Computed values

## trigonal CsTiO6Cl (P312), biaxial ε∥ = +1.2%, (0001) plane
DFT-PBEsol results
computed band gap: 1.12 eV

## triclinic SbBr3 (P-1), at a pressure of 3 GPa
rVV10 results
lattice constant a: 6.462 Å
lattice constant b: 6.760 Å
lattice constant c: 6.761 Å
density: 5.000 g/cm³
mean distance to the nearest neighbour: 2.827 Å
shortest distance from Br to its first shell of neighbours: 2.824 Å
observed: SbBr3 (phase not stated) at ambient pressure: density = 4.35 g/cm³ (298 K)

## ScBrI2 (Cm)
vdW-DF3-opt2 results
volume: 41.6 Å³ per atom

## alpha-Ta2C, biaxial ε∥ = +1.6%, (11-20) plane
MACE-MPA-0 (machine-learned potential) results
volume: 14.1 Å³ per atom
observed: unstrained Ta2C (P-3m1): volume = 13.77 Å³/atom (293 K, diffraction)

## Y2C (P-3m1)
HISS results
computed band gap: 0.00 eV
observed: Y2C (R-3m): band gap = 0 eV (metallic, no gap)

## tetragonal TiRh2Al3 (P4/mmm)
SCAN results
density of states within about 0.4 eV of the Fermi level: 0.435 states/eV per atom

## orthorhombic CdHgZn3S5 (Imm2)
DFT-PBEsol results
hole mass (harmonic mean over directions): 0.290 m_e
shear modulus (Hill average): 25.53 GPa
Young's modulus (Hill average): 68.38 GPa
Poisson's ratio (Hill average): 0.339
longitudinal speed of sound in a polycrystal: 4.493 km/s

## triclinic Na2Sb2STe2Se (P1)
DFT (r2SCAN) results
remark: doubtful
static permittivity: 22.9

## CsKSe6At2 (R3)
DFT-PBEsol results
energy of formation: -0.35 eV per atom

## tetragonal YPtP2 (I-4m2)
WC results
density of states within about 0.2 eV of the Fermi level: 0.295 states/eV per atom
mean Fermi velocity: 6.702 10⁵ m/s

## monoclinic Ag2Ga2S3Te (C2), biaxial ε∥ = +0.75%, (010) plane
revPBE0 results
volume: 24.5 Å³ per atom

## orthorhombic Cs2TlCl3 (Immm)
hybrid DFT (HSE06) results
volume: 40.4 Å³ per atom